Calculated properties

RuNi3Ge2Si2 (space group Pm, #6)
functional: MACE-MPA-0 (machine-learned potential)
volume: 13.3 Å^3/atom

SbGaN2 (space group P3m1, #156)
functional: PBE+D3(BJ)
volume: 15.6 Å^3/atom

LaNbO4 (space group Cmmm, #65)
functional: DFT-PBE
volume: 15.0 Å^3/atom
observed: LaNbO4 (C2/c): volume 13.85 Å³/atom (diffraction)

HfSi6C7 (space group R3m, #160)
functional: PET-OMAD-S (machine-learned potential)
volume: 11.1 Å^3/atom

B1 NaH, biaxial ε_∥ = -0.5%, (001) plane
functional: DFT (LDA)
volume: 12.6 Å^3/atom
observed: unstrained NaH (Fm-3m): volume 14.53 Å³/atom (diffraction)

Na2KVF6 (space group Fm-3m, #225)
functional: DFT-PBEsol
volume: 16.4 Å^3/atom

GaAl4PAs4 (space group R3m)
functional: PET-OMat-S+D3(BJ) (machine-learned potential)
volume: 22.3 Å^3/atom

rock-salt CsBr (space group Fm-3m), -4.5% biaxial strain in the (001) plane
functional: PBEsol+D3(BJ)
volume: 40.1 Å^3/atom

CSi7 (space group R3, #146), -1% strain applied along the [11-20] axis
functional: GFN1-xTB (tight binding)
volume: 17.3 Å^3/atom

Na2MnGeS4 (space group I-42m), -2.4% biaxial strain in the (110) plane
functional: MACE-MPA-0 (machine-learned potential)
volume: 20.6 Å^3/atom

Li2CoGeO4 (space group P2/m, #10), -1% strain applied along the [010] axis
functional: rigid-ion Morse (force field)
volume: 8.9 Å^3/atom

TlCaF3 (space group Pm-3m, #221)
functional: DFT-r2SCAN
volume: 17.6 Å^3/atom

C (space group Fd-3m, #227), at 1.5 GPa
functional: DFT (LDA)
volume: 5.5 Å^3/atom
observed: C (Fd-3m) at ambient pressure: volume 5.67 Å³/atom (diffraction)

Ga5AlP6 (space group R3)
functional: PET-OMat-S (machine-learned potential)
volume: 20.9 Å^3/atom

RhCoCu4Al6 (space group P2/m, #10)
functional: DFT-PBEsol
volume: 13.5 Å^3/atom

Ga3AlN4 (space group P-43m), +0.8% biaxial strain in the (001) plane
functional: PET-MAD-S 1.6+D3(BJ) (machine-learned potential)
volume: 11.1 Å^3/atom